Calculated properties

* Ni4Cu3Zn in I4/mmm, In substituting for Zn, 1 in 4: r²SCAN lattice parameter a 3.993 Å, c-axis length 11.29 Å, mean distance between the dopant and its 8 nearest neighbours 2.558 Å, ΔV/V (per-atom volumes) 1.906 %
* Zn7S4Se3 in Cm, neutral Se vacancy (site 2 of 3), 28-atom cell: HSE06 computed widest gap in the density of states around E_F 2.125 eV, computed electronic gap between occupied and empty levels 2.125 eV
* BaCu₂SnS₄ in P3₁21, no. 152, Br_{S} defect (site 1 of 2), 1 in 12: r2SCAN+D3(BJ) substitutional energy 0.50 eV
* Ga₃NAsSb in Imm2, no. 44, (010) facet, 5.9 Å film: MS-PBEl work function φ 4.27 eV
* ordered Ga₀.₅Al₀.₅P in P3m1, no. 156, B_{Al} defect (site 3 of 4), 1 in 16: r²SCAN substitutional energy 2.10 eV
* Mg₆RhIn₂ in P31m, no. 157, Cd_{In} defect, 1 in 12: HSE06 substitutional energy 0.15 eV
* Mn₃Co₇ in P4/mmm, no. 123, (101) facet, 9.6 Å film: HSE06 (remark: not the ground state) computed bandgap energy 0.00 eV
* Ru₂Al₃ in I4/mmm, no. 139, (110) facet, 4.3 Å film: r2SCAN+rVV10 mean density of states in a window of roughly ±0.2 eV centred on E_F 0.814 states/eV per atom
* stannite Cu₂ZnSnS₄: HSE06 mean atomic volume 20.1 Å³/atom [observed: Cu2ZnSnS4 (I-4): volume = 20.02 Å³/atom (293 K, diffraction)]
* ordered Cs₀.₂₅Rb₀.₇₅F₂ in Immm, no. 71: BEEF-vdW (remark: doubtful: it includes the strain energy of another functional's geometry) ΔH_mix relative to CsF₂ (I4/mmm) and RbF₂ (I4/mmm) 4.048 meV per atom
* Au in Im-3m, no. 229, Be_{Au} defect, 1 in 32: HSE06 mean density of states in a window of roughly ±0.4 eV centred on E_F 0.243 states/eV per atom
* Bi₂O₂Se in I4/mmm, no. 139, Cd_{Bi} defect, 1 in 10: HSE06 (remark: doubtful: a hybrid seldom loses a moment, so this one has probably kept a false state from its start) computed widest gap in the density of states around E_F 1.473 eV, computed electronic gap between occupied and empty levels 0.000 eV, cell spin magnetic moment 0.000 μB, largest local magnetic moment (spin contribution) 0.000 μB